Q: What does r²SCAN+rVV10 give for WReTe2 (space group Cm)?
A: The net magnetic moment is 0.0 μB/atom.

Q: What does HSE give for LiHF2 (space group R-3m, no. 166)?
A: The calculated band gap is 10.5 eV.

Task: estimate the r²SCAN+rVV10 result for Pb(BF4)2 (space group P-4).
Answer: calculated band gap 6.1 eV

Q: What does r²SCAN give for SbSeI (space group P3m1, no. 156)?
A: The electronic permittivity is 11.26.

Q: What does r²SCAN give for K7Na3Cl10 (space group Cmmm)?
A: The net magnetic moment is 0.0 μB/atom.

Task: estimate the r²SCAN result for HoMgAu (space group P-62m) (element: Mg).
Answer: mean screening shift of Mg 2p3/2 0.11 eV

Task: estimate the r²SCAN+rVV10 result for RbAg3TeSe (space group C2/m, no. 12).
Answer: mean electron effective mass 0.21 m_e

Q: What does r²SCAN give for RbHfF5 (space group Cmcm, no. 63)?
A: The volume is 19 Å³/atom.
Experimentally, RbHfF5 (P21/c) has a volume of 14.90 Å³/atom (diffraction).